Computed values

| crystal | symmetry | system | functional | average volume per atom [Å3/atom] | measured |
|---|---|---|---|---|---|
| In6As2PSb3 | P31m, No. 157 | - | r2SCAN | 31.3 | - |
| hcp Ni | P63/mmc | spins ferromagnetic | PBEsol | 10.4 | Ni (Fm-3m): volume = 10.94 Å³/atom (diffraction) |
| potassium fluoride | Fm-3m, No. 225 | under biaxial strain of +3.6% in the (111) plane | PBE | 20.7 | unstrained KF (Fm-3m): volume = 19.11 Å³/atom (diffraction) |
| HfTi2CrN4 | P2/m, No. 10 | - | PET-OMat-S (machine-learned potential) | 10.0 | - |
| YRu2Ge2 | I4/mmm | - | r2SCAN | 17.6 | volume = 17.56 Å³/atom (diffraction) |
| GaIn5N6 | P3m1, No. 156 | ε_[0001] = +0.5%, uniaxial | PBE | 15.4 | - |
| NiRu2Rh | P3m1, No. 156 | - | PET-OMat-S (machine-learned potential) | 13.2 | - |
| L12-ordered Pt3Ni | - | under biaxial strain of -1.2% in the (110) plane | MACE-MPA-0 (machine-learned potential) | 14.5 | - |
| wurtzite ZnSe | P63mc | - | PBE+D4 | 22.7 | volume = 22.39 Å³/atom (diffraction) |
| silicon(IV) oxide | P3121, No. 152 | under biaxial strain of +2.4% in the (0001) plane | rigid-ion Morse (force field) | 13.2 | unstrained SiO2 (P3121): volume = 12.62 Å³/atom (diffraction) |
| B2 CoFe | Pm-3m | at 6 GPa | MEAM (force field) | 11.4 | CoFe (Pm-3m) at ambient pressure: volume = 11.66 Å³/atom (diffraction) |
| diamond cubic Si | Fd-3m | - | PET-OMAD-S (machine-learned potential) | 20.1 | volume = 20.02 Å³/atom (diffraction) |